[PBEsol] MgFe3C [Pm-3m]: atomic volume = 10.8 Å³/atom
[PBEsol] In2NSb [Pmc21]: heat of formation = 0.15 eV atom⁻¹
[r2SCAN+SOC] La2ScAg [P4mm], (110) surface, 20.1 Å film: workfunction = 2.95 eV
[r2SCAN] RhIr₃Ca₂P₄ [C222]: DOS near EF (about ±0.4 eV) = 0.397 states/eV per atom
[HSE06] TiAu2Cu [P4/mmm]: net magnetization = 0.24 μB/atom
[LDA] indium monoselenide, (001)-oriented film, approximately 9 Å thick, with Ga on the outermost In sites: DOS near EF (about ±0.2 eV) = 0.412 states/eV per atom
[HSE06] (100) TiIn₂O₃ surface [Pnma], thickness t = 17.9 Å: theoretical direct gap Eg,dir = 1.712 eV
[r2SCAN+D4+SOC] Ag2Zn3Al2 [C2/m], neutral Zn vacancy (next to 4 Ag, 3 Al and 5 Zn), 28-atom cell: DOS near EF (about ±0.4 eV) = 0.304 states/eV per atom
[PBEsol] MnLiNaBr₄ [I4̄]: polycrystalline shear modulus in the Voigt-Reuss-Hill approximation = 1.96 GPa, VRH-averaged elastic modulus E = 5.36 GPa, elastic stiffness constant C11 = 10.69 GPa, elastic stiffness constant C12 = 5.77 GPa, elastic stiffness constant C13 = 6.32 GPa, elastic stiffness constant C33 = 6.49 GPa
[PBEsol] (110) Al₂In₃P₅ surface [C2/m], thickness t = 14.1 Å: nearest-neighbor distance averaged over all atoms = 2.482 Å, height difference between the highest and lowest nuclei in the film = 14.03 Å, smallest interatomic separation = 2.344 Å
[mBEEF] Ti4RuAg [P4/mmm] (remark: doubtful: it includes the strain energy of another functional's geometry): heat of formation = -0.34 eV atom⁻¹
[HSE06] In₂Al₂IrBa [Pmc2₁]: theoretical energy band gap = 0.00 eV
[LDA] InSb [P3m1], S substituting for Sb, 1 in 18: theoretical E_LUMO − E_HOMO = 0.000 eV
[r2SCAN] half-Heusler CdNaAs: atomic volume = 23.4 Å³/atom; vs experiment: CdNaAs (Pnma): volume 22.71 Å³/atom (diffraction)
[r2SCAN] Zr₂MnIn₂S₆ [C2/m], Zn atom occupying an In lattice site, 1 out of 6 (remark: not the ground state): unit-cell edge length a = 6.383 Å, lattice constant b = 11.20 Å, unit-cell parameter c = 7.591 Å, mean distance between the dopant and its 6 nearest neighbours = 2.990 Å, relative variation of the volume per atom = -1.784 %
[HSE06] Zr2InN [Cmcm]: DOS near EF (about ±0.2 eV) = 0.443 states/eV per atom